First-principles data

compound & symmetry & system & method & result & expt. \\
\hline
SnSe (tin(II) selenide) & #87 & (110) face, 12.1 Å thin film & DFT-LDA & theoretical lowest direct band-gap energy E$_{dir}$ 1.129 eV & bulk SnSe (orthorhombic layered Pmcn, Pnma): smallest direct gap = 1.05 eV (300 K, polarised white-light reflection/transmission) \\
Na$_{2}$CN$_{2}$ (sodium cyanamide) & #12 & (010) face, 19.8 Å thin film & N12 & theoretical lowest direct band-gap energy E$_{dir}$ 2.712 eV & - \\
SrPdTe(110) slab & #109 & 18.8 Å thin film & optB88-vdW & theoretical lowest direct band-gap energy E$_{dir}$ 0.462 eV & - \\
Ag$_{2}$CdP$_{2}$S$_{6}$ & #15 & - & HSE06+D3 & theoretical lowest direct band-gap energy E$_{dir}$ 2.995 eV; orientationally averaged effective hole mass (harmonic average) 1.103 m_e & band gap = 2.49 eV (298 K, diffuse reflectance) \\